DFT results

With DFT (r2SCAN), we obtain for β-MnS [F-43m] (remark: with HSE06's ε∞) a highest Γ phonon frequency (with NAC) of 349 cm⁻¹ and a wavenumber of the LO mode at the zone centre of 349 cm⁻¹.
Calculations on Bi12GeO20 [I23] (on the r2SCAN structure) with r2SCANh yield a calculated band gap of 3.60 eV. When it is measured, the optical gap is 3.0 eV (absorption edge, approximate).
With LC-ωPBE, we obtain for Ba6Al4(B6O13)(B6O14)(BO3)2 [P-1] (geometry: r2SCAN) a calculated minimum direct band gap of 11.84 eV.
With DFT (r2SCAN), we obtain for delta-VN a lattice constant a of 4.151 angstrom. Experiment gives it a = 4.14 Å (cF8).
With RPBE, we obtain for ZnSb2O6 [P42/mnm] a cell volume per atom of 12.1 Å³ per atom. When it is measured, the volume is 11.19 Å³/atom (diffraction).
Calculations on Ag2WO4 [Pnn2] with BLYP (remark: the highest of several in any direction) yield a wavenumber of the LO mode at the zone centre of 850 cm⁻¹.
Calculations on Ni3TeO6 [R3] with rVV10 yield a magnetization M of 0.20 μB/atom.
Calculations on TeCl4 [C2/c] with HSE06, corrected for spin-orbit coupling (remark: it relaxed far from the starting structure) yield a formation energy of -0.62 eV atom⁻¹. In the lab, it shows a formation enthalpy of -323 kJ/mol (298 K).
With revPBE+D3, we obtain for VOCl [Pmmn] (remark: in its own antiferromagnetic order) a magnetization M of 0.00 μB/atom.
With BLYP, we obtain for cubic Na2S a lattice constant a of 6.624 angstrom. Experiment gives it a = 6.53 Å (fluorite, X-ray diffraction).
With MS2, we obtain for MgO [Fm-3m] a calculated band gap of 5.23 eV. Experiment gives it a band gap of 7.8 eV (rock-salt, approximate).
Calculations on Sc5Pb3 [P6_3/mcm] with DFT-PBE yield a lattice constant a of 8.562 angstrom and a cell parameter along the c axis of 6.199 angstrom. As measured, it has a = 8.467, c = 6.158 Å (diffraction).